| Formula | Space group | System | Functional | Remark | Result | experiment |
|---|---|---|---|---|---|---|
| AgAl2Te4 | P-42m | neutral nitrogen interstitial, 28-atom host supercell | WC | - | density of states within about 0.4 eV of the Fermi level 0.375 states/eV per atom | - |
| MgZn4 | C2/m | neutral zinc-on-magnesium antisite defect, 30-atom host supercell | DFT-HSE06 | - | density of states within about 0.4 eV of the Fermi level 0.265 states/eV per atom | - |
| Mn2Co3Ga | P-3m1 | - | DFT-HSE06 | - | density of states within about 0.4 eV of the Fermi level 0.351 states/eV per atom; spin polarisation near the Fermi level -21.12 %; largest spin moment on one atom 3.580 μB | - |
| paramelaconite (Cu4O3) | - | - | r2SCAN+D3(BJ) | - | density of states within about 0.4 eV of the Fermi level 0.165 states/eV per atom; spin polarisation near the Fermi level -7.63 %; largest spin moment on one atom 0.626 μB | ordered moment = 0.46 μB (for Cu, on Cu²⁺, the only magnetic site, by neutron diffraction, on a natural single crystal) |
| Nb3S4 | P-3m1 | antimony replacing niobium (site 1 of 2), 1 out of 12 | optB88-vdW | - | density of states within about 0.4 eV of the Fermi level 0.384 states/eV per atom | - |
| LuPdSn | P31m | scandium replacing lutetium, 1 out of 9 | r2SCAN+D3(BJ)+SOC | - | density of states within about 0.4 eV of the Fermi level 0.371 states/eV per atom | - |
| Ca5In | P4/mmm | neutral In interstitial, 24-atom cell | DFT-PBEsol | - | density of states within about 0.4 eV of the Fermi level 0.985 states/eV per atom | - |
| Nb4PtRh11 | I4/mmm | - | DFT-r2SCAN | doubtful: the average over energy may be far from the value at the Fermi level itself, and can even change the other way | density of states within about 0.4 eV of the Fermi level 0.576 states/eV per atom | - |